C13H6F4O4Te in P2_12_12_1; HSE06+D3(BJ); energy of formation -0.43 eV per atom
Hf4SnS9Se in P3m1; rev-vdW-DF2; mean electron mass 0.55 electron masses
CaMnF6 in C2/m; RPA@r2SCAN; energy relative to the R-3 structure 5.91 meV/atom
PbS in Pm-3m, at 3 GPa; PET-MAD-S 1.6 (machine-learned potential); volume 22.9 Å³ per atom [experimental value: PbS (Fm-3m) at ambient pressure: volume 25.91 Å³/atom (150 K, diffraction)]
Ti4RuRh in P4/mmm; MS-B86bl (remark: doubtful: the cell isn't fully relaxed); density of states within about 0.2 eV of the Fermi level 0.735 states/eV per atom
Y2Ni4AlGe3 in P-4m2, +1.5% [100] uniaxial strain; hybrid DFT (HSE06); calculated band gap 0.00 eV
pyrite-type platinum pernitride, -1% isotropic strain within the (111) plane; N12; volume 9.0 Å³ per atom
Ti2Ge2Te7 in C2/m; PET-OMat-S (machine-learned potential); shear modulus (Hill average) 8.93 GPa; Young's modulus (Hill average) 23.50 GPa; Poisson's ratio (Hill average) 0.317; longitudinal speed of sound in a polycrystal 2.494 km/s; transverse speed of sound in a polycrystal 1.292 km/s; elastic Debye temperature 135.6 K
Cr4ZrSe8 in P-3m1; DFT (PBEsol); calculated band gap 0.00 eV
LaHfNbO6 in P312; DFT (PBEsol); volume 14.0 Å³ per atom
Ti2Au2C in R-3m; DFT (PBEsol); energy of formation -0.61 eV per atom
Mn3NbZn8 in P3m1, at 15 GPa; DFT (PBEsol); density of states within about 0.4 eV of the Fermi level 0.561 states/eV per atom; spin polarisation near the Fermi level -18.36 %; largest spin moment on one atom 2.817 μB
K2GeCl6 in I4/m; DFT (r2SCAN) (remark: doubtful); hole mass (harmonic mean over directions) 1.533 m_e
Na3Mn2BiO6 in C2/m, at 5 GPa; DFT (PBEsol); calculated smallest direct gap 1.100 eV
Pd2In3 in P-3m1, -2.4% isotropic strain within the (0001) plane; rSCAN; density of states within about 0.2 eV of the Fermi level 0.257 states/eV per atom
W4CoGaS8 in F-43m; DFT (r2SCAN) (remark: doubtful: it includes the strain energy of another functional's geometry); energy of formation -0.65 eV per atom
Pt2Co3Rh in Pmm2; DFT (LDA); density of states within about 0.2 eV of the Fermi level 1.372 states/eV per atom; spin polarisation near the Fermi level -28.67 %; largest spin moment on one atom 1.798 μB
Y4AgZn in P4/mmm; MACE-MPA-0 (machine-learned potential); energy of formation -0.21 eV per atom
YInCl6 in C2/m; PBEsol0; onset of strong absorption (10 per μm) 6.090 eV; reflectance at 589 nm 7.491 %; refractive index at 589 nm 1.754; extinction coefficient at 589 nm 0.000; refractive index at 193 nm 2.160; extinction coefficient at 193 nm 0.303
CrFe2Ru in I-4m2; PET-OMat-S (machine-learned potential); volume 11.9 Å³ per atom
InGa2TeSe2 in P3m1, at 1 GPa; rev-vdW-DF2 (remark: doubtful: the gap is so narrow that the bands may be crossed or inverted); calculated smallest direct gap 0.099 eV
In2Te in Cmcm, at 4 GPa; SevenNet-l3i5 (machine-learned potential); volume 28.1 Å³ per atom
BaAu3Ga in I4mm; PBEsol+D3(BJ); density of states within about 0.2 eV of the Fermi level 0.456 states/eV per atom
Pt7Cu in Fm-3m, +1% isotropic strain within the (001) plane; hybrid DFT (HSE06); calculated band gap 0.00 eV
Co4CuIn3 in P4/mmm; PBEsol+SOC; net moment 0.18 μB per atom
chalcopyrite CdSnAs2 in I-42d; DFT (PBEsol); volume 28.0 Å³ per atom
ZnPtBi2O8 in P2/m; PET-OMat-S (machine-learned potential); shear modulus (Hill average) 60.40 GPa; Young's modulus (Hill average) 157.2 GPa; Poisson's ratio (Hill average) 0.302; longitudinal speed of sound in a polycrystal 4.967 km/s; transverse speed of sound in a polycrystal 2.648 km/s; elastic Debye temperature 375.0 K
La2Er2In2O in I4/mmm; hybrid DFT (HSE06); volume 27.2 Å³ per atom
vanadyl arsenate in P4/nmm, lattice parameters set to VPO5 values; HSE06+D3; calculated smallest direct gap 4.035 eV; median energy of the optical transitions 9.105 eV
SiO2 in P21/c, -2% biaxial strain in the (001) plane; DFT (r2SCAN) (remark: doubtful); mean in-plane stress, positive in tension -0.917 GPa
GaAlN2 in P6_3mc; rev-vdW-DF2; energy of formation -0.83 eV per atom
Zr2W2N3 in C2/m, -1.6% uniaxial strain along [100]; DFT (r2SCAN); longest distance from W to its first shell of neighbours 2.163 Å; mean transverse strain 0.466 %